Computed values

Compound, Symmetry, Case, Method, Remark, Result, measured
HfPdSi, Pnma, -, PET-MAD-S 1.6+D3(BJ) (machine-learned potential), -, lowest zone-center optical phonon frequency (negative if imaginary) 108.8 cm⁻¹, -
monoclinic Al2Sn2InScO8, "Pm, no. 6", 3 GPa, DFT-r2SCAN, doubtful, direction-averaged hole mass m_h (harmonic mean) 1.216 m₀, -
Al3PAs2, Imm2, -0.5% uniaxial strain along [010], DFT-PBEsol, -, unit-cell edge length a 3.968 Å; cell parameter along the b axis 11.84 Å; cell length c 5.622 Å; mass per unit volume 3.292 g/cm^3; average nearest-neighbour interatomic distance 2.399 Å; min. P–1NN distance 2.369 Å, -
NiPtSe2, P-3m1, -, DFT-PBEsol, -, calculated VBM–CBM gap 0.0 eV, -
cubic TaCu, "Pm-3m, no. 221", -, RPBE, -, atomic volume 15 Å3/atom, -
orthorhombic ZrSiO4, "Cmmm, no. 65", -, PET-MAD-S 1.6 (machine-learned potential), without LO-TO splitting, highest optical phonon frequency at Γ 863 cm⁻¹, "ZrSiO4 (zircon, tetragonal, I41/amd): highest zone-centre phonon 1008 cm⁻¹ (Raman spectroscopy)"
rhombohedral ordered Cd0.2Zn0.8S0.8Se0.2, "R3m, no. 160", -, DFT-PBEsol, -, atomic volume 21 Å3/atom, -
ScInBN3, P-3m1, -, DFT-HSE06, -, calculated minimum vertical band gap 2.012 eV, -
CdSiN2, P3m1, -, DFT-PBE, without LO-TO splitting, highest optical phonon frequency at Γ 1040 cm⁻¹, -
trigonal ordered Cd0.25Hg0.25Zn0.5S, "P3m1, no. 156", +1% biaxial strain parallel to (0001), HSE06@PBE, -, calculated minimum vertical band gap 1.627 eV, -
tetragonal Pd6PtFe7, "P4/mmm, no. 123", -, DFT-PBE, -, DOS near E_F (about ±0.4 eV) 0.718 states/eV per atom; spin polarisation of the electronic states near the Fermi level -57.15 %; largest single-site spin moment (m_max) 2.892 Bohr magnetons, -
Ba2AlTaO6, P4/mmm, -, SevenNet-0 (machine-learned potential), -, VRH shear modulus G 96.47 GPa; Young's modulus (Voigt–Reuss–Hill average) 238.0 GPa; C11 285.3 GPa; C12 100.7 GPa; C13 96.89 GPa; C33 200.7 GPa, -